Calculated properties

HfMo2Se8 (space group P-3m1)
functional: HSE06+D3
remark: doubtful: two programs disagree under rVV10
density: 5.199 g/cm³
lattice constant c: 6.595 Å

Na2Bi2O2SSe (space group P4mm)
functional: HSE06+D3
density: 6.745 g/cm³
mean distance to the nearest neighbour: 2.519 Å
lattice constant a: 3.997 Å
lattice constant c: 9.351 Å
mean distance from the Na site to its 8 nearest neighbours: 2.783 Å

Ni$_{3}$GaVSe$_{8}$ (nickel gallium vanadium selenide) (space group R3m)
functional: PBEsol
density: 6.328 g/cm³
mean distance to the nearest neighbour: 2.361 Å
lattice constant a: 7.138 Å
lattice constant c: 16.56 Å
mean distance from the Ni site to its 6 nearest neighbours: 2.428 Å

LuSeO$_{3}$F (space group P$\bar{1}$)
functional: PBEsol
density: 5.793 g/cm³
mean distance to the nearest neighbour: 1.856 Å
lattice constant a: 4.271 Å
lattice constant b: 6.413 Å
lattice constant c: 6.818 Å
mean distance from the Lu site to its 7 nearest neighbours: 2.239 Å
measured: a = 6.45, b = 6.846, c = 4.281 Å (295 K, powder X-ray diffraction, on the paper's own axes)

Li$_{2}$Ba$_{2}$STeF$_{2}$ (space group P4mm)
functional: HSE06
density: 4.536 g/cm³
mean distance to the nearest neighbour: 2.616 Å
lattice constant a: 4.324 Å
lattice constant c: 9.521 Å
mean distance from the Li site to its 8 nearest neighbours: 2.848 Å

In2CuSb (space group Amm2)
functional: PBEsol
density: 6.888 g/cm³
mean distance to the nearest neighbour: 2.608 Å
lattice constant a: 4.215 Å
lattice constant b: 4.979 Å
lattice constant c: 9.534 Å
mean distance from the Cu site to its 6 nearest neighbours: 2.623 Å

AgCu2GaSe4 (space group I-42m)
functional: r2SCAN
density: 5.763 g/cm³
mean distance to the nearest neighbour: 2.415 Å
lattice constant a: 5.714 Å
lattice constant c: 10.96 Å
mean distance from the Cu site to its 4 nearest neighbours: 2.387 Å

Ca4ZnS5 (space group R-3m)
functional: r2SCAN
density: 2.958 g/cm³
mean distance to the nearest neighbour: 2.771 Å
lattice constant a: 3.948 Å
lattice constant c: 48.17 Å
mean distance from the S site to its 6 nearest neighbours: 2.790 Å